CoAg (R$\bar{3}$m, no. 166), (11$\bar{2}$0) slab, 6.8 Å film
functional: DFT-PBE
magnetization M: 0.9 μ_B/atom

FeNiF$_4$ (Cmmm, no. 65), (010) slab, 6.7 Å film
functional: DFT-PBEsol
magnetization M: 1.0 μ_B/atom

Cr$_2$ICl$_5$, two-dimensional (2D) nanosheet
functional: DFT-PBE
magnetization M: 0.8 μ_B/atom

AlCo (P$\bar{6}$m2, no. 187), (11$\bar{2}$0) slab, 4.1 Å film
functional: DFT-PBEsol
magnetization M: 0.4 μ_B/atom

Co$_3$Ge$_2$ (P$\bar{6}$m2, no. 187)
functional: DFT-PBE
magnetization M: 0.4 μ_B/atom

RhCo (P$\bar{6}$m2, no. 187), (11$\bar{2}$0) slab, 9.2 Å film
functional: DFT-PBEsol
magnetization M: 1.3 μ_B/atom

CsRbNi$_2$Cl$_6$ (P$\bar{6}$m2, no. 187)
functional: DFT-PBEsol
magnetization M: 0.4 μ_B/atom

VRuNb$_2$O$_8$ (Immm, no. 71)
functional: optB88-vdW
remark: doubtful
magnetization M: 0.1 μ_B/atom

Pr (P6$_3$/mmc, no. 194)
functional: PBEsol+U
magnetization M: 2.3 μ_B/atom

Fe$_3$Co (Pmma, no. 51), (100) slab, 7.9 Å film
functional: DFT-PBEsol
magnetization M: 2.4 μ_B/atom

BaMn$_2$Sb$_2$ (I4/mmm, no. 139), (101) slab, 8.4 Å film
functional: DFT (r2SCAN)
remark: not the ground state
magnetization M: 1.3 μ_B/atom

CoNiAl$_2$ (P4/mmm, no. 123), (110) slab, 6.1 Å film
functional: WC
magnetization M: 0.0 μ_B/atom

bcc Fe (Im$\bar{3}$m, no. 229)
functional: DFT-PBEsol
magnetization M: 2.2 μ_B/atom
measured: saturation moment per atom = 2.2 μB (bcc)

FeCu (P4/mmm), (110) surface, 5.2 Å film
functional: RPBE
magnetization M: 1.4 μ_B/atom

VO$_2$, (001)-oriented slab, about 7 Å thick, with Nb for the outermost V
functional: DFT (LDA)
magnetization M: 0.2 μ_B/atom

Fe$_3$Ni (Fm$\bar{3}$m, no. 225), (110) slab, 7.9 Å film
functional: DFT (LDA)
magnetization M: 2.1 μ_B/atom